tetragonal AgScO in P4/nmm | MACE-MPA-0 (machine-learned potential) (remark: without LO-TO splitting) | highest-frequency Γ mode without LO–TO splitting 476 1/cm
tetragonal In₂K₃Cl₅ in I4/mmm | PBEsol | bulk modulus B 20 GPa
tetragonal SnHgCdGeAs₄ in I-4 | PBEsol | bulk modulus B 57 GPa
hexagonal ZnBaBO₃F in P-6, biaxially strained by +1% in the (11-20) plane | r2SCAN | cell length a 5.089 Å | c-axis lattice parameter 4.337 Å | theoretical density 4.836 g/cc | average nearest-neighbor distance ⟨dNN⟩ 1.775 Å | smallest first-neighbour distance of boron 1.377 Å | maximum first-shell bond length around boron 1.378 Å; vs experiment: unstrained ZnBaBO3F (P-6): a = 5.066, c = 4.28 Å (diffraction)
ZrIr2Cu in P4/mmm | HSE12s | near-Fermi-level density of states (DOS, window half-width ≈ 0.2 eV) 0.606 states/eV per atom | mean Fermi speed 4.192 10⁵ m/s | shear modulus (VRH average) 106.7 GPa | aggregate Young's modulus Y (VRH) 277.8 GPa | C11 340.0 GPa | C12 165.3 GPa
rhombohedral Ti₃Si₄C₇ in R3m | r2SCAN+rVV10+SOC | computed direct band gap 1.429 eV
SrPdO3 in C2/m, +1% biaxial strain in the (010) plane | SOGGA11 | mean electronic dielectric constant ε∞ 5.306 | mean long-wavelength refractive index 2.304
orthorhombic BiLiRb₂ in Cmcm, biaxially strained by +1% in the (001) plane | vdW-DF-C09 | frequency of the lowest Γ-point optical mode (negative values denote imaginary frequencies) 41.09 1/cm